Compound, Space group, Functional, Remark, Highest-frequency Γ mode without LO–TO splitting [cm-1], observed
trigonal LaPtAlO6, P312, r2SCAN, without LO-TO splitting, 703, -
demicheleite-(I) (BiSI), Pnma, r2SCAN+rVV10, without LO-TO splitting, 294, "BiSI (Pnma): highest zone-centre phonon 284 cm⁻¹ (film, Raman)"